Q: What does SevenNet-l3i5+D3(BJ) (machine-learned potential) give for AlSiO3 (space group P-31m) (+2% uniaxial strain along [1-100])?
A: The volume is 11.1 Å³/atom.

Q: What does DFT-r2SCAN give for Y4AsSb2Se (space group P2/m, no. 10)?
A: The volume is 27.0 Å³/atom.

Q: What does DFT-r2SCAN give for MgTiZnGa (space group Pmmm, no. 47)?
A: The volume is 16.0 Å³/atom.

Task: estimate the DFT (LDA) result for SnSSe (space group P63mc, no. 186) (+1% biaxial strain in the (0001) plane).
Answer: volume 23.5 Å³/atom

Q: What does PET-OMAD-S (machine-learned potential) give for ZrGaSn2 (space group I4/mmm)?
A: The volume is 20.8 Å³/atom.

Task: estimate the PBEsol+D3 result for POI3 (space group Pmn21, no. 31) (+0.5% uniaxial strain along [001]) (remark: doubtful: it relaxed to a cell whose proportions differ from the given one's by over 8%).
Answer: volume 31.7 Å³/atom

Q: What does DFT (LDA) give for Sn3CuO4 (space group Amm2, no. 38)?
A: The volume is 16.4 Å³/atom.

Task: estimate the DFT-HSE06 result for LiYRhSb (space group F-43m, no. 216).
Answer: volume 17.9 Å³/atom

Task: estimate the DFT (LDA) result for LaY2RhPd2Si3 (space group Amm2, no. 38).
Answer: volume 18.2 Å³/atom

Task: estimate the DFT-r2SCAN result for In4Al3N7 (space group R3m).
Answer: volume 10.7 Å³/atom

Q: What does DFT-r2SCAN give for RbMg4As3 (space group P4/mmm, no. 123)?
A: The volume is 26.2 Å³/atom.

Task: estimate the DFT-PBEsol result for K4Na2SbBi (space group P-6m2, no. 187) (-1.2% uniaxial strain along [1-100]).
Answer: volume 37.3 Å³/atom

Q: What does optB88-vdW give for CsKNaYCl6 (space group F-43m)?
A: The volume is 30.1 Å³/atom.

Q: What does DFT-r2SCAN give for TaW2B4 (space group Immm)?
A: The volume is 9.8 Å³/atom.

Measurements on unstrained C4H5NO4S (P-1) find a volume of 10.29 Å³/atom (150 K, diffraction).
Q: What does PET-OMat-S+D3(BJ) (machine-learned potential) give for C4H5NO4S (space group P-1, no. 2) (+3% biaxial strain in the (001) plane)?
A: The volume is 10.5 Å³/atom.

Task: estimate the DFT-r2SCAN result for BaZnSb2 (space group P4/nmm) (+1.6% biaxial strain in the (001) plane).
Answer: volume 31.0 Å³/atom